First-principles data

crystal & symmetry & case & theory & atomic volume [A^3/atom] & lab value \\
\hline
Ge$_5$SSe$_2$Te$_2$ & Cm, No. 8 & - & GGA-PBEsol & 23.1 & - \\
AuCrS2 & R-3m & -2% biaxial strain in the (10-10) plane & HSE & 19.0 & unstrained AuCrS2 (R3m): volume = 18.78 Å³/atom (diffraction) \\
NiSn2 & I4/mcm & - & SG4 & 18.4 & - \\
KRhSSe & R3m & - & WC & 21.2 & - \\
BiBa$_6$Sb$_2$Br$_3$ & C2/m, No. 12 & - & SevenNet-0 (machine-learned potential) & 42.0 & - \\
ZnCdSeTe & I2$_1$2$_1$2$_1$, No. 24 & pressurized to 4 GPa & Stillinger-Weber (force field) & 26.4 & - \\
PtNiRh$_4$La$_2$B$_2$ & I4/mmm, No. 139 & - & r²SCAN & 15.3 & - \\
Cd4SSe2Te & P-4m2 & - & PET-MAD-S 1.6 (machine-learned potential) & 29.4 & - \\
IrRuTiMg & F$\bar{4}$3m, No. 216 & - & GGA-PBEsol & 14.3 & - \\
RhIrRuW & Pmmm, No. 47 & - & mBEEF & 13.8 & - \\
InZnPtBa & R3m, No. 160 & - & PET-OMAD-S (machine-learned potential) & 25.7 & - \\
Ca$_5$As$_5$P$_3$ & Cm, No. 8 & - & optPBE-vdW & 24.7 & - \\
Y$_2$MgSiO$_6$ & R$\bar{3}$, No. 148 & - & PET-OMat-S (machine-learned potential) & 10.6 & - \\
ordered PbGe$_{0.5}$Si$_{4.5}$ & P3m1, No. 156 & - & HSE & 23.0 & - \\
RbAu3S2 & P-3m1 & - & GGA-PBEsol & 26.8 & - \\
Bi$_2$Sc$_3$ & R$\bar{3}$m, No. 166 & - & PET-OMat-S (machine-learned potential) & 27.2 & - \\
Al$_2$InN$_3$ & I$\bar{4}$m2, No. 119 & +1% (001) biaxial strain & r²SCAN & 12.1 & - \\
BiNi$_4$P$_3$Te$_4$ & P3m1, No. 156 & - & rVV10 & 21.1 & - \\
InPdRhY & F$\bar{4}$3m, No. 216 & - & PET-OMat-S (machine-learned potential) & 19.0 & - \\
SiWO$_5$ & C2/c, No. 15 & - & HSE & 12.8 & - \\
Nb$_2$SrBaO$_6$ & Fm$\bar{3}$m, No. 225 & pressurized to 7.5 GPa & r²SCAN & 13.0 & - \\
V$_2$NbScP$_2$ & I4mm, No. 107 & - & OFR2 & 14.5 & - \\
ordered BCl$_{1.5}$I$_{1.5}$ & Pm, No. 6 & pressurized to 1.5 GPa & rVV10 & 28.8 & - \\
Pd$_3$MnO$_6$ & Cmmm, No. 65 & - & GGA-PBEsol & 10.9 & - \\